DFT results

| Crystal | Space group | Case | Theory | Remark | Result | measured |
|---|---|---|---|---|---|---|
| cubic Ag2O | Pn-3m | - | PET-OMAD-S (machine-learned potential) | without LO-TO splitting | top zone-centre optical mode 561 cm-1 | highest zone-centre phonon 540 cm⁻¹ (powder, 300 K, far-infrared absorption) |
| tetragonal BaCdAsF | P4/nmm | [001] axis strained uniaxially by +2% | PBE0@PBE | - | calculated lowest direct bandgap 2.450 eV | - |
| monoclinic GaAlO3 | - | sheared by +3.6% between the [010] and [001] axes | PET-OMAD-S (machine-learned potential) | - | E(ε) − E(0) 2.302 meV per atom; shearing stress 2.086 GPa | - |
| Co4HfZrSi4 | Cmmm | - | GGA-PBE | - | average DOS within approximately ±0.2 eV of the Fermi level 0.543 states/eV per atom | - |